formula & space group & system & functional & V/N [Å^3/atom] & measured \\
\hline
AlB2-type CrB2 & P6/mmm & +1.5% biaxial strain in the (11-20) plane & SOGGA & 7 & unstrained CrB2 (P6/mmm): volume = 7.82 Å³/atom (diffraction) \\
Mg2GeSe4 & Fd-3m & 3 GPa & TM & 22 & - \\
aluminum vanadate (AlVO4) & F-43m & 4.5 GPa & GGA-PBEsol & 20 & - \\
Zr4C3N & Cmmm & - & r2SCAN+SOC & 13 & - \\
MgY2HfO6 & R-3 & - & HSEsol & 12 & - \\
ordered Hf0.5Ti0.5B2 & P6/mmm & - & PET-OMAD-S (machine-learned potential) & 9 & - \\
Sc3RuAg2 & P4/mmm & +2% [001] uniaxial strain & vdW-DF3-opt2 & 19 & - \\
Na2HgSiS2Se2 & Fmm2 & - & r2SCAN+SOC & 26 & - \\
PtPd3 & R-3m & - & GGA-PBEsol & 15 & - \\
Na2TiTeO6 & Fm-3m & - & mBEEF & 11 & - \\
ordered In3SbSe0.5S1.5 & Amm2 & - & r²SCAN & 25 & - \\
scheelite-type barium tungstate & - & 6 GPa & optPBE-vdW & 16 & - \\
Ti6PdSn & Pm-3 & - & mBEEF & 17 & - \\
Cs2NaZnF6 & Fm-3m & - & vdW-DF-C09 & 16 & - \\
SnGeSi4 & Imm2 & - & r²SCAN & 23 & - \\
Hg2Mg4S3Se3 & P3m1 & - & SOGGA & 25 & - \\
HfTaPt10 & C2/m & - & HSE & 16 & - \\
Zr2RuGe & P21/m & - & SevenNet-0 (machine-learned potential) & 19 & - \\
mercury telluride (HgTe) & F-43m & biaxially strained by -1.2% in the (001) plane & GGA-PBEsol & 34 & unstrained HgTe (F-43m): volume = 34.01 Å³/atom (diffraction) \\
AgCuGa2Te3S & Cm & -1.5% biaxial strain in the (001) plane & r2SCAN+SOC & 26 & - \\
Hf2PdSi2 & Immm & - & HSE & 17 & - \\
KO2Cl & C2/c & - & r²SCAN & 20 & KO2Cl (Cmcm): volume = 18.07 Å³/atom (293 K, diffraction) \\
LuSc2InN & P4/mmm & - & r2SCAN+D3(BJ)-ATM & 18 & - \\
Y3Ru2Au & P4/mmm & +1.5% uniaxial strain along [100] & r2SCAN-L & 21 & - \\